First-principles data

We ran PET-MAD-S 1.6 (machine-learned potential) on YGaN₂ (P4̄m2) (on the lattice of InGaN2) and found that its lowest Γ-point phonon frequency excluding acoustic modes (imaginary reported as negative) is 171.4 cm⁻¹.
When MnIrGa₂ (P4/mmm) is calculated with MS2, the near-Fermi-level density of states (DOS, window half-width ≈ 0.2 eV) is 0.359 states/eV per atom, the average v_F is 5.989 10⁵ m/s, the degree of spin polarisation around E_F is -16.31 % and the maximum local spin moment is 2.524 μ_B.
When Li₄Y₃GaSe₈ (R3m) is calculated with DFT (PBE), the formation energy from the elements is -1.27 eV atom⁻¹.
We ran GFN1-xTB (tight binding) on ordered CuCl₀.₂₅I₀.₇₅ (Cm) (at 0.5 GPa) and found that its electron effective mass is 0.23 m₀.
When KLiMn₃O₆ (C2) (at 12 GPa) is calculated with SevenNet-0 (machine-learned potential), the cell volume per atom is 11.0 Å³/atom.
We ran DFT-LDA on Sc3BSn (Pm-3m) and found that its cell volume per atom is 18.8 Å³/atom. Experiment gives Sc3BSn (Pm-3m) a volume of 19.10 Å³/atom (diffraction).
When HfZr₂SiO₈ (Amm2) is calculated with PW91, the calculated energy band gap is 3.52 eV.
When ordered In₀.₇₅Ga₀.₂₅N (P3m1) is calculated with MACE-MPA-0+D3(BJ) (machine-learned potential), the total-energy difference E − E_Pm is 19.39 meV/atom.
When orthorhombic TiNiSi (Pnma) (+1.5% biaxial strain in the (100) plane) is calculated with DFT (PBE), the cell volume per atom is 13.5 Å³/atom. Experimentally, unstrained TiNiSi (Pnma) has a volume of 13.19 Å³/atom (diffraction).
We ran PET-OMat-S (machine-learned potential) on rutile-type CoF₂ and found that its cell volume per atom is 12.1 Å³/atom. Measurements on it find a volume of 11.69 Å³/atom (diffraction).
We ran DFT (PBE) on ordered Hf₀.₅Ti₀.₅O₂ (P4̄2₁m) (-1.6% biaxial strain in the (110) plane) and found that its average of the two in-plane principal stresses (tension taken as positive) is -9.533 GPa.
When HfNb2GeO8 (Cm) is calculated with r2SCAN meta-GGA (remark: doubtful: it includes the strain energy of another functional's geometry), the formation energy from the elements is -2.76 eV atom⁻¹.
When Li2MnFeO4 (I-4m2) (-1% uniaxial strain along [110]) is calculated with DFT (PBE), the lattice parameter a is 4.056 angstrom, the unit-cell parameter c is 8.661 angstrom, the ρ is 4.397 g/cm³, the average nearest-neighbor distance ⟨d_NN⟩ is 2.001 angstrom, the shortest Li–neighbor distance in the first coordination shell is 2.030 angstrom and the distance from lithium to the furthest atom in its first coordination sphere is 2.240 angstrom.
We ran RPBE on a sheet of Ti₂N₂FBr (+1.5% biaxial strain in its plane) (remark: doubtful) and found that its EA is 5.83 eV.
We ran DFT (PBEsol) on ordered Sn₀.₅Ge₀.₂₅Si₀.₂₅ (P3m1) (+3% uniaxial strain along [0001], other dimensions held) and found that its near-Fermi-level density of states (DOS, window half-width ≈ 0.2 eV) is 0.270 states/eV per atom.
We ran DFT (PBE) on Cd2Zn4S3Te3 (Cm) (remark: doubtful) and found that its harmonic average of the effective mass of holes over crystal directions is 0.202 m₀.